DFT results

Formula  Space group  System  measured  Theory  Remark  Result
TaNbC₂  P6̄m2  neutral vacancy on the niobium sublattice (V(Nb)), cell size N_atoms = 32  -  GGA-PBEsol  -  mean outward NN displacement Δr around the defect 0.034 Å; maximum atomic displacement in the host lattice 0.097 Å
Si₂CGe  R3m  -  -  GGA-PBEsol  -  formation energy 0.33 eV atom⁻¹
Ba₃SrNb₂O₉  P3̄m1  potassium on the barium site (K(Ba)) (12-fold site), site fraction 1/6  -  PET-OMat-S (machine-learned potential)  -  substitution energy 3.82 eV
Ga₂AlSbAs₂(010) surface  Imm2  slab thickness = 18.8 Å  -  HSE06@PBE  -  electron affinity χ 3.92 eV
PdPtGe  Pm  -  -  GGA-PBE  doubtful: it includes the strain energy of another functional's geometry  formation energy -0.45 eV atom⁻¹
Cd₂ZnS₂Se(010) surface  Imm2  slab thickness = 18.2 Å  -  HSE06@PBE  -  calculated band gap Eg 2.27 eV
MgZnO₂(112̄0) surface  R3̄m  slab thickness = 7.5 Å  Mg0.5Zn0.5O (alloy): band gap 4.5 eV (film)  GGA-PBEsol  -  calculated band gap Eg 0.90 eV
lithium hexafluoroarsenate  R3̄  antimony on the arsenic site (Sb(As)), site fraction 1/4  -  WC  -  substitution energy -0.89 eV
gallium oxide  R3m  -  Ga2O3 (monoclinic beta, C2/m): band gap 4.56 eV (ceramic, UV-vis absorption)  HSE  -  calculated band gap Eg 3.71 eV
Ti₃SnO₈  C222  -  -  GGA-PBE  -  calculated density 4.366 g/cm3; mean nearest-neighbor separation 1.954 Å; a-axis lattice constant 5.427 Å; cell length b 10.07 Å; length of lattice vector c 5.430 Å; average distance between Sn and its 6 nearest neighbours 2.063 Å
willemite-II silicon nitride  I4̄3d  aluminum on the silicon site (Al(Si)), doped with 16.7% aluminum  -  mBJ  doubtful  total spin moment per cell 1 Bohr magnetons
Mg2ZnPAs  P3m1  neutral P vacancy, 30-atom cell  -  GGA-PBE  doubtful  total spin moment per cell 0.405 Bohr magnetons; largest local magnetic moment (spin contribution) 0.018 Bohr magnetons
diniobium carbide  -  slab cut parallel to the (101̄0) plane, thickness ≈ 8 Å, Ta substituted for the outermost Nb  -  GGA-PBE  -  mean nearest-neighbor separation 2.149 Å; separation of the outermost nuclei along the surface normal 6.738 Å; substituent–host nearest-neighbor distance in the film 2.098 Å
CaCH₂O₃Cl  C2/m  -  -  GGA-PBEsol  -  average distance between Ca and its 6 nearest neighbours 2.453 Å
TaWC₂(010) surface  C2/m  slab thickness = 6.2 Å  -  GGA-PBEsol  -  mean density of states in a window of roughly ±0.2 eV centred on EF 0.523 states/eV per atom
Rb3Ag2AuC6N6  P-1  -  -  GGA-PBE  doubtful  mh* (harmonic average over directions) 2.362 m0
tantalum pentoxide(010) surface  Pmmn  slab thickness = 13.1 Å  Ta2O5 (phase not stated): electron affinity 3.3 eV  GGA-PBE  -  electron affinity χ 4.57 eV
Y₃Al₂(100) surface  P4₂/mnm  slab thickness = 8.2 Å  -  GGA-PBE  -  mean density of states in a window of roughly ±0.2 eV centred on EF 1.227 states/eV per atom
Ru3Ir  Pm-3m  -  -  GGA-PBE  -  bulk modulus K 323 GPa
3R-molybdenum disulfide  R3m  -  -  HSE06@PBE  -  calculated band gap Eg 1.35 eV
ZrTiN₂Cl₂  Pmm2  2D sheet, number of layers: 3  -  GGA-PBE  doubtful  electron affinity χ 5.43 eV
GaAlInP₂As  Cm  -  -  GGA-PBEsol  -  average electron effective mass 0.10 m0
TaWS₂Se₂  P6̄m2  -  -  PBE+D3(BJ)  -  bulk modulus K 59 GPa
YAuGe  P6₃mc  -  volume 20.52 Å³/atom (diffraction)  PET-OMat-S (machine-learned potential)  -  atomic volume 21.2 Å³/atom
Bi₂Te₂S  R3m  2D sheet, number of layers: 2  -  PBE+D3(BJ)  doubtful  electron affinity χ 4.11 eV
In₅N₄As(100) surface  Imm2  slab thickness = 3.7 Å  -  r²SCAN  -  calculated band gap Eg 1.45 eV
C11b tungsten disilicide  -  -  -  LDA  -  mean density of states in a window of roughly ±0.4 eV centred on EF 0.125 states/eV per atom
NaSn₂  C2/m  germanium on the tin site (Ge(Sn)) (site 2 of 5), site fraction 1/16  -  LDA  -  mean density of states in a window of roughly ±0.4 eV centred on EF 0.186 states/eV per atom
PbSnSe₂  R3̄m  -  -  r²SCAN+rVV10+SOC  doubtful: it includes the strain energy of another functional's geometry  formation energy -0.50 eV atom⁻¹
InGaSSe  -  neutral vacancy on the gallium sublattice (V(Ga)) in a sheet, cell size N_atoms = 36  -  GGA-PBEsol  -  calculated largest Eg near the Fermi energy 1.527 eV; calculated occupied-unoccupied gap 0.000 eV
GaAl5Sb6  Pm  neutral Ga-on-Sb antisite (site 3 of 6), 24-atom cell, from the pure elements  -  GGA-PBEsol  -  defect formation enthalpy ΔHf 1.71 eV
In₂GaAlN₄  Cm  -  -  GGA-PBE  -  average distance between Ga and its 4 nearest neighbours 2.002 Å; average distance between In and its 4 nearest neighbours 2.152 Å